Simulation summary

In experiments on CaZn2As2 (P-3m1), the density is 5.06 g/cm³ (CaAl2Si2 type, X-ray density, X-ray diffraction).
Q: What does r²SCAN+rVV10 give for trigonal calcium zinc arsenide (CaZn2As2) (No. 164)?
A: The mass density is 5.19 g/cm³, the energy above the lowest-energy combination of other phases is -96 meV/atom and the crystal binding energy relative to isolated atoms is 3.14 eV/atom.

Q: What does diffusion Monte Carlo on cohesion (with LDA's fixed nodes) give for rhombohedral As2Se2S (No. 166)?
A: The DMC cohesive energy is 2.74 eV/atom.

Q: What does HSE06 hybrid DFT give for Sb2AsS2 (C2/m)?
A: The calculated Eg^dir is 0.88 eV.

Q: What does r²SCAN+D4 give for monoclinic ordered Hg0.75Zn0.25Cl (No. 12)?
A: The cell volume per atom is 25.9 A^3/atom.

Q: What does r²SCAN+rVV10 give for rhombohedral thorium titanium iodide (ThTiI6) (No. 146)?
A: The cell volume per atom is 40.4 A^3/atom.

Q: What does r²SCAN+U give for CaFeO3 (P-1)?
A: The formation energy per atom is -2.14 eV/atom.

In the lab, MgIn2S4 (Fd-3m) shows a volume of 21.80 Å³/atom (diffraction).
Task: estimate the GGA-PBE result for inverse spinel magnesium indium sulfide (No. 74).
Answer: cell volume per atom 22.8 A^3/atom

Q: What does r²SCAN+rVV10 give for hexagonal hafnium tribromide (No. 193)?
A: The inter-chain binding energy per unit length is 134 meV/Å.

Q: What does r2SCAN meta-GGA give for tetragonal potassium iron copper arsenide (KFeCuAs2) (No. 119)?
A: The cell volume per atom is 21.3 A^3/atom.

Q: What does r2SCAN meta-GGA give for LaFePt4 (Cmmm)?
A: The magnetization M is 0.63 μ_B/atom.

Q: What does r²SCAN+U+rVV10 give for monoclinic francium manganese fluoride (Fr3Mn2F9) (No. 5)?
A: The formation energy per atom is -2.92 eV/atom.

Q: What does r2SCAN meta-GGA give for orthorhombic sodium lanthanum gold oxide (NaLa2AuO4) (No. 21)?
A: The magnetization M is 0.00 μ_B/atom.

Task: estimate the HSE06 hybrid DFT result for monoclinic GaMg2Si2N5 (No. 4).
Answer: calculated VBM–CBM gap 5.04 eV

Experiment gives KBr (Fm-3m) a volume of 35.69 Å³/atom (diffraction).
Task: estimate the GGA-PBE result for hexagonal potassium bromide (No. 194).
Answer: cell volume per atom 46.3 A^3/atom

Q: What does r2SCAN meta-GGA give for triclinic sodium peroxydisulfate (No. 2)?
A: The formation energy per atom is -1.53 eV/atom.

Task: estimate the an optimally tuned hybrid with spin-orbit coupling result for rhombohedral cesium lead oxide (Cs2Pb2O3) (No. 166).
Answer: calculated VBM–CBM gap 1.93 eV

Q: What does r2SCAN meta-GGA give for cubic Rh-Zn compound Rh3Zn (No. 223)?
A: The cell volume per atom is 14.2 A^3/atom.

In the lab, Fe3N (ε, P6322) shows a saturation moment per atom of 1.49 μB (298 K).
Q: What does r2SCAN meta-GGA give for Fe3N (C2221)?
A: The magnetization M is 0.00 μ_B/atom.

Task: estimate the the free ion's multiplets result for rhombohedral lithium europium zinc oxide (LiEuZn3O5) (No. 160).
Answer: effective magnetic moment of the free f ion at room temperature 3.1 Bohr magnetons

Q: What does r²SCAN+rVV10 give for trigonal manganese titanium sulfide (Mn2TiS6) (No. 164)?
A: The cell volume per atom is 18.6 A^3/atom.

Task: estimate the GGA-PBE result for ThCoSi (Cmcm).
Answer: cell volume per atom 19.1 A^3/atom

Q: What does DD-RSH-CAM with spin-orbit coupling give for tetragonal cesium calcium hydride (Cs2CaH4) (No. 139)?
A: The calculated VBM–CBM gap is 5.57 eV.

Task: estimate the GW (G0W0 from r²SCAN) result for triclinic ordered Ba1.5Sr0.5CaWO6 (No. 1).
Answer: calculated VBM–CBM gap 4.86 eV

Q: What does r²SCAN+rVV10 give for orthorhombic potassium zinc selenide (K2ZnSe2) (No. 72)?
A: The mass density is 3.49 g/cm³, the energy above the lowest-energy combination of other phases is -46 meV/atom and the crystal binding energy relative to isolated atoms is 3.01 eV/atom.

Task: estimate the PBE force theorem, Monte Carlo result for hexagonal Y-Fe-Co compound YFe2Co3 (No. 191) (transition: Curie).
Answer: Curie temperature from the magnetic force theorem 1358 K

Task: estimate the HSE06 hybrid DFT result for orthorhombic lithium palladium sulfide (Li2PdS2) (No. 36).
Answer: calculated Eg^dir 2.30 eV

Task: estimate the r2SCAN meta-GGA result for tetragonal Mn-Fe-Pd compound MnFePd2 (No. 139).
Answer: mass density 9.33 g/cm³, energy above the lowest-energy combination of other phases 64 meV/atom, crystal binding energy relative to isolated atoms 4.30 eV/atom and total DOS at the Fermi energy 0.52 per eV per atom

Q: What does HSE06 hybrid DFT give for γ-ferric oxyhydroxide (No. 36)?
A: The calculated VBM–CBM gap is 3.39 eV.

Q: What does r2SCAN meta-GGA give for tetragonal Cs-In-Bi compound Cs2InBi (No. 110)?
A: The mass density is 5.03 g/cm³, the energy above the lowest-energy combination of other phases is 73 meV/atom and the crystal binding energy relative to isolated atoms is 1.93 eV/atom.

Task: estimate the r2SCAN meta-GGA result for cubic rhodium diantimonide (No. 205).
Answer: formation energy per atom -0.36 eV/atom

Q: What does r2SCAN meta-GGA give for YNi2BP2 (I4/mmm)?
A: The formation energy per atom is -0.73 eV/atom.

Q: What does r2SCAN meta-GGA give for Li2FeAlO4 (Pmn21)?
A: The mass density is 3.19 g/cm³ and the crystal binding energy relative to isolated atoms is 5.25 eV/atom.